Relaxed structures from a DFT study of vanadium (V, which isn't a vacancy) on Nb's site in Nb2O5 (C2/c)

They can include metastable forms and reference structures, such as a clean host or a free molecule. Learned potentials proposed many of the starting structures, and made any amorphous part.

A periodic cell (Nb19O50V, charge +3, atomic moments summing to 0.9 μB), relaxed in r2SCAN with forces of up to 0.83 eV/Å left:
70
Lattice="6.3972 -7.3394 0.0298 -7.8231 -2.4465 5.3619 -4.9713 -7.3394 -5.4214" pbc="T T T"
O -5.17 -6.733 -4.193
Nb -0.934 -13.371 -4.07
Nb -3.633 -10.909 -4.069
V -3.139 -6.251 -3.643
O -1.71 -15.025 -3.397
O -1.721 -10.1 -3.385
O 2.238 -12.011 -2.927
O -4.261 -9.414 -2.93
O -0.705 -12.492 -2.499
O -7.093 -10.065 -2.516
O -0.68 -7.594 -2.496
O -3.229 -11.785 -2.096
O 3.175 -9.441 -2.034
O -3.206 -6.987 -2.034
Nb -4.141 -13.274 -1.449
Nb 2.214 -11.049 -1.386
Nb -1.34 -10.828 -1.415
O 0.427 -10.217 -1.352
Nb -7.843 -8.545 -1.403
O -6.048 -7.76 -1.407
Nb 2.201 -6.109 -1.41
O -5.998 -12.821 -1.282
Nb -4.348 -8.61 -1.255
Nb -1.282 -6.076 -1.255
O 0.429 -5.304 -1.303
O -2.606 -14.391 -0.668
O -8.854 -11.82 -0.716
O -2.415 -9.385 -0.717
O 3.959 -6.966 -0.691
O -2.415 -4.552 -0.717
O -4.969 -10.146 -0.254
O 1.441 -7.599 -0.194
O -4.956 -5.188 -0.237
O 1.431 -2.651 -0.209
O -1.455 -11.94 0.116
O -7.889 -14.352 0.165
O -7.829 -9.488 0.16
O -1.394 -2.148 0.182
O -5.888 -15.767 0.334
O -1.364 -7.052 0.26
O -4.013 -12.703 0.646
O -3.924 -7.706 0.633
O -10.37 -9.995 0.718
O 2.4 -5.212 0.747
O -3.918 -2.796 0.658
Nb -8.446 -6.05 1.213
O -6.735 -11.803 1.344
Nb -8.467 -11.031 1.318
O -0.341 -9.354 1.331
Nb 1.427 -8.595 1.326
O -6.739 -6.903 1.284
Nb -4.947 -6.156 1.31
Nb -2.178 -3.68 1.341
Nb -4.929 -11.124 1.359
Nb -2.113 -8.612 1.372
O -0.369 -4.413 1.354
O -3.179 -10.167 1.955
O -9.524 -7.747 1.96
O -3.165 -5.243 1.993
O -5.708 -9.51 2.415
O -5.706 -4.598 2.428
O 0.722 -7.092 2.562
O -8.553 -5.186 2.808
O -2.149 -7.627 2.897
O -4.652 -6.97 3.349
O -4.645 -2.071 3.358
Nb -2.839 -10.977 4.025
O -1.066 -10.254 3.984
Nb -2.856 -6.053 4.038
Nb -5.666 -3.63 3.953

A periodic cell (Nb19O50V, charge +1, atomic moments summing to 0.8 μB), relaxed in r2SCAN with forces of up to 0.14 eV/Å left:
70
Lattice="6.3972 -7.3394 0.0298 -7.8231 -2.4465 5.3619 -4.9713 -7.3394 -5.4214" pbc="T T T"
V -3.555 -6.166 -4.162
Nb -3.56 -11.054 -4.074
O -5.214 -6.79 -4.074
Nb -0.674 -13.502 -4.049
O -1.719 -15.039 -3.4
O -1.738 -10.127 -3.379
O 2.336 -12.045 -2.915
O -4.256 -9.524 -2.904
O -0.713 -7.556 -2.556
O -0.692 -12.503 -2.523
O -7.11 -10.069 -2.528
O -3.229 -11.884 -2.031
O 3.155 -9.459 -1.987
O -3.217 -6.997 -1.98
Nb -4.235 -13.389 -1.373
O -6.045 -12.719 -1.354
Nb 2.194 -11.035 -1.366
Nb -1.396 -10.894 -1.418
O 0.399 -10.271 -1.381
Nb -7.825 -8.511 -1.403
Nb -4.252 -8.499 -1.393
O -6.051 -7.783 -1.396
Nb -1.45 -6.125 -1.312
Nb 2.122 -6.062 -1.323
O 0.341 -5.356 -1.346
O -2.485 -14.327 -0.685
O -8.875 -11.844 -0.71
O -2.435 -9.421 -0.711
O 3.956 -6.982 -0.654
O -2.438 -4.54 -0.686
O -4.965 -10.061 -0.206
O 1.423 -7.611 -0.166
O -4.969 -5.197 -0.218
O 1.428 -2.695 -0.167
O -5.013 -15.04 -0.142
O -7.821 -14.385 0.163
O -1.409 -11.911 0.171
O -7.844 -9.483 0.151
O -1.408 -7.072 0.228
O -1.419 -2.171 0.206
O -3.979 -12.615 0.672
O -10.412 -10.027 0.68
O -3.946 -7.715 0.687
O 2.474 -5.247 0.716
O -3.944 -2.824 0.655
Nb -8.479 -6.03 1.229
O -6.785 -11.758 1.331
Nb -8.541 -11.019 1.275
Nb -4.98 -11.031 1.326
O -0.356 -9.338 1.343
Nb 1.431 -8.62 1.348
O -6.772 -6.907 1.315
Nb -4.965 -6.177 1.326
O -0.362 -4.45 1.348
Nb -2.146 -8.622 1.376
Nb -2.148 -3.713 1.356
O -9.657 -7.713 1.929
O -3.174 -10.171 1.997
O -3.185 -5.256 2.001
O -5.684 -9.522 2.515
O -5.719 -4.622 2.48
O 0.712 -7.098 2.558
O -8.573 -5.203 2.845
O -2.149 -7.624 2.897
O -4.667 -6.972 3.379
O -4.657 -2.092 3.363
O -1.1 -10.256 4.011
Nb -2.87 -6.067 4.049
Nb -5.707 -3.62 3.993
Nb -2.88 -10.979 4.055
